Computed values

1. wurtzite zinc monoxide [P6$_{3}$mc], uniaxial [11$\bar{2}$0] strain of +1.5%, laterally clamped: Tersoff (force field) strain energy per atom 1.567 meV/atom, uniaxial stress σ (positive in tension) 2.709 GPa
2. orthorhombic AuCuSn$_{2}$ [Pnnm]: LDA density of states N(E) averaged over approximately E$_{F}$ ± 0.2 eV 0.338 states/eV per atom
3. rhombohedral NaScO$_{2}$ [R$\bar{3}$m], in the unit cell of NaLuO$_{2}$: PBE average nearest-neighbor distance ⟨d$_{NN}$⟩ 2.304 Å, mean bond length between the Sc site and its 6 nearest neighbours 2.212 Å
4. orthorhombic FeCo$_{5}$Pt$_{6}$ [Cmmm], -1.5% isotropic strain within the (001) plane: PBE magnetic moment per atom 1.21 μB/atom
5. Tl6SiGeF14 [Cmmm], at 1.5 GPa: r2SCAN hole conductivity effective mass (directional harmonic mean) 1.171 m_0
6. In3Al5N8 [P3m1], +4.5% uniaxial strain along [0001], other dimensions held: PBEsol strain energy per atom 24.52 meV/atom, uniaxial stress σ (positive in tension) 14.13 GPa
7. hexagonal Na$_{2}$NiSn$_{3}$ [P6$_{3}$/mmc]: PBE volume 24.6 Å³/atom
8. InGaP2 [Pmn21], +1% uniaxial strain along [100]: PBEsol m$_{e}$* 0.07 m_0 [expt.: InGaP2 (alloy, F-43m): electron mass 0.092 m_e (film, optically detected cyclotron resonance)]